Simulation summary

compound; symmetry; system; measured; theory; remark; result
rhombohedral LaAlO₃; R3̄c; +4.5% shear, axes [0001] and [112̄0]; unstrained LaAlO3 (perovskite, R-3c): band gap = 5.6 eV; DFT-LDA; -; theoretical Eg (direct) 3.421 eV
CsICl₆; R3̄; (0001) in-plane biaxial strain of -4.5%; -; mBJ; -; theoretical Eg (direct) 3.011 eV
Zr₃GeO₈; I4̄2m; -; -; DFT (PBEsol); -; theoretical Eg (direct) 4.197 eV
SrCuTeF; P4/nmm; -; -; HSEsol; -; "theoretical Eg (direct) 2.419 eV; mh* (harmonic average over directions) 0.468 mₑ"
C₁₈H₁₀S₄; P1̄; at 6 GPa; -; GW (G₀W₀@r²SCAN); -; theoretical Eg (direct) 1.472 eV
SiNH6F; R3m; -; -; rev-vdW-DF2; -; theoretical Eg (direct) 4.887 eV
SrBiO₃; P2₁/c; -; -; M06-HF; -; "theoretical Eg (direct) 7.686 eV; median energy of optical transitions 12.99 eV"
CsKTeF₆; P312; +3.6% shear, axes [0001] and [112̄0]; -; PBEsol+D3; -; theoretical Eg (direct) 4.143 eV
ordered Ga₀.₇₅Al₀.₂₅N; P3m1; under uniaxial strain of -0.8% in the [0001] direction; Ga0.75Al0.25N (alloy, P63mc): band gap = 3.95 eV (film, 106 nm, 300 K, spectroscopic ellipsometry); GLLB-SC; -; theoretical Eg (direct) 3.811 eV
LiLuS₂; R3̄m; (0001) in-plane biaxial strain of -4.5%; -; TM; -; theoretical Eg (direct) 2.639 eV
C₇H₄Cl₂O; P2₁; -; -; r²SCAN+D3(BJ); -; theoretical Eg (direct) 2.903 eV
Ag₂SbInSe₄; Ama2; -; -; B1WC; -; theoretical Eg (direct) 1.026 eV
antifluorite Rb₂O; -; at 1 GPa; -; evGW@r²SCAN; -; theoretical Eg (direct) 4.448 eV
ordered Ba₀.₅Sr₀.₅O; P6̄m2; -; -; rSCAN; -; theoretical Eg (direct) 3.334 eV
C3H12AlN; R3m; on the lattice of C3H12GaN; -; HSE06+D3(BJ); -; "theoretical Eg (direct) 6.771 eV; mh* (harmonic average over directions) 3.324 mₑ"
SrLaGaO₄; I4mm; -; -; DSH; -; theoretical Eg (direct) 6.251 eV
CaO₆I₂; C2/c; -; -; DD-r²SCANH; -; theoretical Eg (direct) 5.975 eV
SbN₉; R3̄; at 1 GPa; -; r²SCAN+D3(BJ); -; theoretical Eg (direct) 2.863 eV
YScGaN₃; Imm2; at 7.5 GPa; -; hybrid DFT (HSE06); -; theoretical Eg (direct) 2.732 eV
BaSrSc4O8; P1; -; -; hybrid DFT (HSE06); -; theoretical Eg (direct) 5.327 eV
Ba₂PbS₃; P3̄m1; -; -; DD-r²SCANH; -; theoretical Eg (direct) 3.187 eV
ZrGeSiN₄; Imma; (001) in-plane biaxial strain of +0.5%; -; DFT (r2SCAN); -; theoretical Eg (direct) 0.929 eV
ordered Mg₀.₂Hg₀.₄Zn₀.₄Se; I4̄m2; -; -; hybrid DFT (HSE06); -; theoretical Eg (direct) 1.352 eV
Na2MgTiS4; I-42m; -; -; DSH; -; theoretical Eg (direct) 3.574 eV
Al7PSb6; I-4m2; +1% uniaxial strain along [100]; -; N12; -; theoretical Eg (direct) 0.815 eV
Ga7N2P5; I-4m2; +0.75% uniaxial strain along [001]; -; hybrid DFT (HSE06); -; theoretical Eg (direct) 1.190 eV
Zr₂N₂O; I4/mmm; (100) in-plane biaxial strain of +2%; -; hybrid DFT (HSE06); -; theoretical Eg (direct) 2.999 eV
ZnTe; P6₄22; at 2 GPa; "ZnTe (F-43m) at ambient pressure: band gap = 2.26 eV; ZnTe (phase not stated) at ambient pressure: hole mass = 0.6 m_e (300 K, zincblende and wurtzite not distinguished)"; hybrid DFT (HSE06); -; "theoretical Eg (direct) 1.479 eV; mh* (harmonic average over directions) 0.237 mₑ"
Ca₆SSe₃Te₂; C2/m; -; -; hybrid DFT (HSE06); -; theoretical Eg (direct) 2.707 eV
SrPtF₆; Fm3̄m; +4.5% biaxial strain in (001), no Poisson relaxation; -; DFT (PBEsol); -; theoretical Eg (direct) 2.404 eV
CaPbTi₂O₆; Amm2; -; -; hybrid DFT (HSE06); -; theoretical Eg (direct) 3.929 eV
Rb₂WClI₂Br₃; Fmm2; under uniaxial strain of +0.5% in the [100] direction; -; hybrid DFT (HSE06); doubtful; theoretical Eg (direct) 0.290 eV